DFT results

Mn$_3$Se$_2$S (Cmcm) / r2SCAN+rVV10 / volume: 18.6 Å³/atom
ZnAl$_2$TaS$_6$ (Cm) / r2SCAN+rVV10 / volume: 18.4 Å³/atom
CaTc(BO$_3$)$_2$ (R$\bar{3}$) / r²SCAN / volume: 10.7 Å³/atom
suolunite (Ca$_2$Si$_2$O$_5$(OH)$_2$·H$_2$O) (Fdd2) / r²SCAN / volume: 10.2 Å³/atom; vs expt.: volume = 10.29 Å³/atom (diffraction)